DFT results

CuNbO3 in C2/m by r2SCAN meta-GGA → V/N 13.8 Å^3/atom [observed: volume = 13.54 Å³/atom (diffraction)]
vaterite LuBO3 in C2/c by r2SCAN meta-GGA → V/N 10.4 Å^3/atom [observed: LuBO3 (R-3c): volume = 11.31 Å³/atom (diffraction)]